{"compound": "AgTaO3", "space_group": "R3c", "method": "r2SCAN+D4", "E_f [eV/atom]": -2.3}
{"compound": "Rb₂CuVS₄", "space_group": "Fddd", "method": "DFT (r2SCAN)", "E_f [eV/atom]": -1.2}
{"compound": "elpasolite Cs₂AgInCl₆", "method": "DFT (r2SCAN)", "E_f [eV/atom]": -1.7}
{"compound": "Sm2O3", "space_group": "C2/m", "method": "vdW-DF3-opt2", "E_f [eV/atom]": -3.6, "experiment": "formation enthalpy = -1823 kJ/mol (powder, 298.15 K, assessed combustion and solution calorimetry)"}
{"compound": "HgSb4S8", "space_group": "C2/c", "method": "LAK", "E_f [eV/atom]": -0.3}
{"compound": "CsSmCdSe₃", "space_group": "Cmcm", "method": "vdW-DF-cx", "E_f [eV/atom]": -1.4}
{"compound": "LuFe₂O₄", "space_group": "R3̄m", "method": "MS2", "E_f [eV/atom]": -2.1}
{"compound": "Ba2ZrS4", "space_group": "I4/mmm", "method": "DFT (PBEsol)", "E_f [eV/atom]": -2.0}
{"compound": "cubic perovskite KNbO₃", "method": "BLYP", "E_f [eV/atom]": -2.6, "experiment": "KNbO3 (orthorhombic perovskite, Amm2): formation enthalpy = -2.769 eV/atom (powder, 298 K, oxide melt solution calorimetry with thermochemical cycle)"}
{"compound": "V4O7", "space_group": "P-1", "method": "hybrid DFT (HSE06)", "E_f [eV/atom]": -2.7, "experiment": "formation enthalpy = -635 kcal/mol (298 K)"}
{"compound": "chalcopyrite AgInSe2", "space_group": "I-42d", "method": "revTPSS", "E_f [eV/atom]": -0.3, "experiment": "formation enthalpy = -241.8 kJ/mol"}
{"compound": "Dy₂O₃", "space_group": "Ia3̄", "method": "revPBE", "E_f [eV/atom]": -3.4, "experiment": "formation enthalpy = -1862.7 kJ/mol (cubic, 298 K)"}
{"compound": "CaMg₂Bi₂", "space_group": "P3̄m1", "method": "BEEF-vdW", "E_f [eV/atom]": -0.5}
{"compound": "α-TiPd", "method": "PBE+D3", "E_f [eV/atom]": -0.6}
{"compound": "BaMgF₄", "space_group": "Cmc2₁", "method": "rev-vdW-DF2", "E_f [eV/atom]": -3.9}
{"compound": "LaB₆", "space_group": "Pm3̄m", "method": "DFT (r2SCAN)", "E_f [eV/atom]": -0.6, "experiment": "formation enthalpy = -400.4 kJ/mol (298 K, solution calorimetry in Pt)"}
{"compound": "iridarsenite (IrAs₂)", "space_group": "P2₁/c", "method": "HSE06, corrected for spin-orbit coupling", "E_f [eV/atom]": -0.6}
{"compound": "L10 MnPt", "method": "r2SCAN+rVV10", "E_f [eV/atom]": -0.8}
{"compound": "double perovskite Cs2NaFeCl6", "space_group": "Fm-3m", "method": "LAK", "E_f [eV/atom]": -2.0}
{"compound": "Ti3SiC2", "space_group": "P63/mmc", "method": "r2SCAN+D3", "E_f [eV/atom]": -1.0}
{"compound": "beta-AgI", "space_group": "P63mc", "method": "revPBE+D3", "E_f [eV/atom]": -0.1, "experiment": "formation enthalpy = -14.9 kcal/mol, or -0.323 eV/atom (hexagonal)"}
{"compound": "ZnCr₂O₄", "space_group": "Fd3̄m", "method": "B3LYP", "E_f [eV/atom]": -2.3, "experiment": "formation enthalpy = -2.3008 eV/atom (298 K)"}
{"compound": "yttrium aluminum garnet (Y₃Al₅O₁₂)", "method": "vdW-DF3-opt2", "E_f [eV/atom]": -3.5, "experiment": "formation enthalpy = -7177 kJ/mol (298 K, calorimetry)"}
{"compound": "MnP-type RhGe", "method": "revPBE", "E_f [eV/atom]": -0.5, "experiment": "formation enthalpy = -110 kJ/mol, or -0.59 eV per atom (by direct synthesis calorimetry)"}
{"compound": "B33 ZrPt", "method": "OFR2", "E_f [eV/atom]": -1.2, "experiment": "formation enthalpy = -190 kJ/mol"}
{"compound": "Y₃Sc₂Al₃O₁₂ garnet", "method": "DFT (r2SCAN)", "E_f [eV/atom]": -3.7}
{"compound": "antifluorite Rb₂O", "method": "PET-OMat (a learned potential that was trained on PBE), at its own relaxed structure and not DFT's", "E_f [eV/atom]": -0.9, "experiment": "formation enthalpy = -339 kJ/mol, or -1.17 eV/atom (298 K)"}
{"compound": "CsCl-type ScPd", "method": "AM05", "E_f [eV/atom]": -0.9, "experiment": "formation enthalpy = -179 kJ/mol"}
{"compound": "AlB2-type LuB2", "space_group": "P6/mmm", "method": "HSEsol", "E_f [eV/atom]": -0.8}
{"compound": "Cs₂HgSn₃S₈", "space_group": "P2₁2₁2₁", "method": "RPBE", "remark": "it relaxed far from the starting structure", "E_f [eV/atom]": -0.6}
{"compound": "Sm₂Ti₂O₅S₂", "space_group": "I4/mmm", "method": "DFT-LDA", "E_f [eV/atom]": -3.2}
{"compound": "LuMnO₃", "space_group": "P6₃cm", "method": "vdW-DF3-opt2", "E_f [eV/atom]": -2.8}